NaAg3F4 [Pm-3m] was studied in PBE+D3(BJ) (remark: doubtful), where its mean density of states in a window of roughly ±0.4 eV centred on E_F equals 0.089 states/eV per atom.

Sb4SeTe5 [#8] was studied in MACE-MPA-0 (machine-learned potential), where its bulk elastic modulus equals 19 GPa.

Ag replacing Cd in CdAl2Te4 [#141] (1 in every 4 substituted) was studied in PBE, where its calculated largest E_g near the Fermi energy equals 0.562 eV and its calculated HOMO-LUMO gap equals 0.000 eV.

An isolated sheet of SnZnSe2 [#160] (thickness 1 layer) was studied in LDA (remark: doubtful), where its ionization potential equals 6.3 eV.

Within RPBE, HfTi2Co3Ge2Si [Pm] (remark: doubtful: it includes the strain energy of another functional's geometry) is found to have a formation energy per atom of -0.6 eV atom⁻¹.

Within r2SCAN+SOC, a neutral Ga vacancy (next to 4 P) in Ga2AlP2Sb [Imm2] (under -2.25% of biaxial strain in the (001) plane ({001} on the underlying tetragonal axes), 30-atom cell, from the pure elements) (remark: doubtful: it includes the strain energy of another functional's geometry) is found to have a defect formation energy of 3.6 eV.

Within MACE-MPA-0+D3(BJ) (machine-learned potential), LiNO3 [R-3c] is found to have a mean atomic volume of 10 Å^3/atom.

Within r²SCAN, C replacing N in WC-type TaN (1 in every 18 substituted) (remark: doubtful) is found to have a mean density of states in a window of roughly ±0.4 eV centred on E_F of 0.128 states/eV per atom.

The (110) face of InSb (9.2 Å thick film) was studied in PBEsol, where its surface energy γ equals 0.4 J m⁻².

Within Stillinger-Weber (force field), Cd2HgZn2Te5 [#8] is found to have an arithmetic mean of the Voigt and Reuss shear moduli of 19.41 GPa, a Hill Young's modulus E_H of 51.26 GPa, a largest normal-mode wavenumber at the simulation cell's Brillouin-zone center of 267.3 cm⁻¹, a mixing enthalpy with respect to Imm2 Cd3Zn2Te5 and Imm2 Hg3Zn2Te5 of 0.022 meV per atom, a Poisson's ratio (Voigt–Reuss–Hill average) of 0.320 and a longitudinal sound velocity v_l (polycrystalline) of 3.418 km s⁻¹.

The (11-20) face of Ge3SSeTe [#156] (5.9 Å thick film) was studied in HSE06, where its ionization potential equals 4.9 eV.

Neutral Al on the Co site in CoAl [#12] (aluminum-rich, 36 atoms/cell) was studied in r²SCAN (remark: doubtful: it includes the strain energy of another functional's geometry), where its defect formation energy equals -0.2 eV.

Ti2Ni2GeSi [#31] was studied in MACE-MPA-0 (machine-learned potential), where its mean atomic volume equals 14 Å^3/atom.

CdZn2Se3 [P3m1] was studied in mBJ, where its calculated largest E_g near the Fermi energy equals 2.193 eV and its calculated HOMO-LUMO gap equals 2.193 eV.

Within revTPSS, a neutral Ge-on-Si antisite (site 2 of 6) in Si6CGe5 [P3m1] (36-atom cell) is found to have a mean density of states in a window of roughly ±0.4 eV centred on E_F of 0.087 states/eV per atom.

SnSi2O6 [#5] was studied in MACE-MPA-0 (machine-learned potential), where its mean atomic volume equals 15 Å^3/atom.

Neutral P on the As site (next to 1 Al and 3 Ga) in GaAl4P3As2 [#8] (30-atom cell, chemical potentials of the pure elements) was studied in PBE+D3 (remark: doubtful: it includes the strain energy of another functional's geometry), where its defect formation energy equals -0.3 eV.

The (110) face of TiTaRu2 [#123] (8.7 Å thick film) was studied in r²SCAN (remark: doubtful: it includes the strain energy of another functional's geometry), where its surface energy γ equals 2.4 J m⁻².

Within RPBE, O substituting for N (next to 1 Hf and 5 Ti) in HfTi3N4 [Cmmm] (6.25% O) is found to have a mean density of states in a window of roughly ±0.4 eV centred on E_F of 0.413 states/eV per atom.

The (110) face of ZnCdO2 [#123] (6.9 Å thick film) was studied in r²SCAN, where its ionization potential equals 4.7 eV.

The (001) face of rock-salt TbN (4.9 Å thick film) was studied in PBE, where its average nearest-neighbor distance equals 2.268 Å, its film thickness (nucleus to nucleus) equals 2.368 Å and its minimum atomic pair distance r_min equals 2.268 Å.

Sn2TiSiO8 [#71] was studied in SevenNet-l3i5 (machine-learned potential), where its arithmetic mean of the Voigt and Reuss shear moduli equals 99.71 GPa, its Hill Young's modulus E_H equals 256.2 GPa, its largest normal-mode wavenumber at the simulation cell's Brillouin-zone center equals 777.9 cm⁻¹, its mixing enthalpy with respect to Cmmm SnSiO4 and Cmmm SnTiO4 equals 15.04 meV per atom, its Poisson's ratio (Voigt–Reuss–Hill average) equals 0.284 and its longitudinal sound velocity v_l (polycrystalline) equals 7.697 km s⁻¹.

Within PBEsol, the (11-20) face of KScO2 [#166] (7.9 Å thick film) (remark: doubtful: it includes the strain energy of another functional's geometry) is found to have a surface energy γ of 1.2 J m⁻².

B replacing C (site 1 of 3) in Hf3Nb3C5 [#8] (20% B-doped) was studied in PW91, where its mean density of states in a window of roughly ±0.4 eV centred on E_F equals 0.345 states/eV per atom.

The (11-20) face of wurtzite SnC (H-terminated 7.1 Å slab) was studied in PBEsol, where its z_max − z_min of the non-H nuclei in the slab equals 5.319 Å and its shortest distance between non-H atoms equals 2.156 Å.

A neutral Ge vacancy (next to 4 Si) in Ge2Si [F222] (under -1% of biaxial strain in the (110) plane ({100} on the underlying cubic axes), 30-atom cell, Si-rich) was studied in LAK (remark: doubtful: it includes the strain energy of another functional's geometry), where its defect formation energy equals 4.1 eV.

The (110) face of cubic AlP (3.9 Å thick film) was studied in r²SCAN, where its electron affinity equals 3.6 eV.

Hf replacing Sn in Sn2PtSe6 [#164] (1 in every 8 substituted) was studied in PBE+D3(BJ), where its a-axis lattice constant equals 3.821 Å, its unit cell dimension c equals 16.66 Å, its average nearest-neighbor distance at the 6-coordinate dopant site equals 2.676 Å and its ΔV/V (per-atom volumes) equals -0.365 %.

Within r2SCAN+rVV10, an isolated sheet of C [#166] (thickness 1 layer) (remark: doubtful) is found to have an E_vac − E_F of 4.3 eV. In experiments on C (P63/mmc), the work function is 4.8 eV (film, 7 layers, Kelvin probe force microscopy in ultra-high vacuum).

Neutral P on the B site in c-BP (54-site supercell) was studied in PBE, where its average outward displacement of the defect's nearest neighbors equals 0.218 Å and its largest displacement magnitude among host-lattice atoms equals 0.218 Å.

The (11-20) face of TiSiC2 [#156] (9.7 Å thick film) was studied in PET-MAD-S 1.6 (machine-learned potential), where its surface energy γ equals 2.1 J m⁻².

Within HSE03, the (110) face of BN [#216] (9.0 Å thick film) is found to have an ionization potential of 7.4 eV.